First-principles data

According to HISS, the (100) surface of BaCoTe2O8 (C2/m) (8.5 Å film) has a largest spin moment on one atom of 1.931 μB. According to r2SCAN+D3(BJ), ZrTiNb2I12 (C2/m) has a largest spin moment on one atom of 0.925 μB and an energy of mixing from ZrNbI6 and TiNbI6 in the P-31m structure of 2.229 meV/atom. At the r2SCAN level, NaFeSO4F (No. 2) shows a largest spin moment on one atom of 3.489 μB. At the HISS level, Gd6BiO12 (R-3) shows a largest spin moment on one atom of 6.908 μB. According to LDA+U, Ba2NiF6 (No. 164) has a largest spin moment on one atom of 1.725 μB. In experiments on Ba2NiF6 (tetragonal, I4/mmm), the ordered moment is 1.9 μB (for Ni, 4.2 K). At the LDA level, Mg2MnIBr5 (Cm) shows a largest spin moment on one atom of 4.249 μB. According to r2SCAN+rVV10, monoclinic cobalt metagermanate has a largest spin moment on one atom of 2.659 μB. Experiment gives CoGeO3 (C2/c) an ordered moment of 2.86 μB (single crystal, for Co, 3 K, single-crystal neutron diffraction). At the PBEsol level, the (110) surface of Y2CoZn (P4/mmm) (7.2 Å film) shows a largest spin moment on one atom of 0.000 μB. According to PBEsol, FeCuSbAsO6 (No. 146) has a largest spin moment on one atom of 1.812 μB. According to HSE06, rhombohedral neodymium oxyfluoride has a largest spin moment on one atom of 2.888 μB. At the r2SCAN level, a slab cut parallel to the (010) plane of chromium(III) oxide (~8 Å thick, outermost Cr replaced by Al) shows a largest spin moment on one atom of 2.849 μB. According to r2SCAN+rVV10, Sc2IrBiO8 (No. 65) (remark: not the ground state) has a largest spin moment on one atom of 0.942 μB.